DFT results

At the HSE06 level, SrGeF6 (strontium hexafluorogermanate) (space group R-3, No. 148) shows an atomic volume of 18.1 Å³ per atom. According to PBEsol, L21 Co2MnGe (under 10 GPa pressure) has an atomic volume of 10.8 Å³ per atom. In experiments on AuSrSb (P63/mmc), the volume is 27.40 Å³/atom (diffraction). At the AM05 level, AuSrSb (space group P-6m2, No. 187) shows an atomic volume of 28.0 Å³ per atom. According to r2SCAN, Ag2ScYS4 (space group Cmm2, No. 35) has an atomic volume of 20.6 Å³ per atom. According to MACE-MPA-0 (machine-learned potential), Ni2AgTa (space group I4/mmm, No. 139) has an atomic volume of 14.2 Å³ per atom. At the PBEsol level, MnCdTe2 (space group Pmm2, No. 25) (remark: not the ground state) shows an atomic volume of 32.2 Å³ per atom. According to WC, Cd4MgTe5 (space group I-4m2, No. 119) has an atomic volume of 34.3 Å³ per atom. At the r2SCAN level, PtY2P (space group Amm2, No. 38) shows an atomic volume of 21.7 Å³ per atom. At the PBEsol level, Hf2N (space group I41/amd) shows an atomic volume of 15.3 Å³ per atom. According to PET-OMAD-S (machine-learned potential), Zn3Hg2SSe4 (space group R3m, No. 160) ((11-20) biaxial strain, ε = +3.6%) has an atomic volume of 25.2 Å³ per atom. At the r²SCAN+SOC level, Zr2YN3 (space group I4/mmm, No. 139) shows an atomic volume of 12.8 Å³ per atom. At the PET-MAD-S 1.6+D3(BJ) (machine-learned potential) level, HfTiGe2C4 (space group P3m1) shows an atomic volume of 13.2 Å³ per atom. At the r2SCAN level, AuAgPt2Zr8 (space group I4/mmm, No. 139) shows an atomic volume of 20.6 Å³ per atom. In experiments on unstrained Cu2GeSe3 (Cc), the volume is 21.48 Å³/atom (293 K, diffraction). According to r2SCAN, orthorhombic copper germanium selenide ((001) biaxial strain, ε = +0.5%) has an atomic volume of 21.7 Å³ per atom. At the r²SCAN+SOC level, CdScCsF6 (space group P312, No. 149) shows an atomic volume of 20.4 Å³ per atom. At the SevenNet-0 (machine-learned potential) level, Ga2In2AsSb3 (space group Pmm2, No. 25) ((100) biaxial strain, ε = -2%) shows an atomic volume of 30.9 Å³ per atom. At the HSE12s level, Al2LiTi3 (space group Cmmm, No. 65) shows an atomic volume of 16.1 Å³ per atom. At the r2SCAN level, Mg2Rb2PSb (space group P4mm, No. 99) shows an atomic volume of 30.4 Å³ per atom. In experiments on unstrained CuInSe2 (I-42d), the volume is 24.24 Å³/atom (diffraction). According to r2SCAN, chalcopyrite copper indium diselenide (space group I-42d, No. 122) (ε_[110] = -0.8%, uniaxial) has an atomic volume of 24.5 Å³ per atom. At the PET-OMat-S (machine-learned potential) level, Nb4Pt (space group Fmmm) shows an atomic volume of 17.7 Å³ per atom. According to r2SCAN, In2RhCoO8 (space group P-1, No. 2) has an atomic volume of 11.1 Å³ per atom. At the r2SCAN level, Al2In3AsSb4 (space group R3m, No. 160) shows an atomic volume of 31.4 Å³ per atom. According to r²SCAN+SOC, Sc3As2Se (space group Immm, No. 71) has an atomic volume of 20.5 Å³ per atom. At the r2SCAN level, Mg3Se2Te (space group Imm2, No. 44) shows an atomic volume of 28.6 Å³ per atom.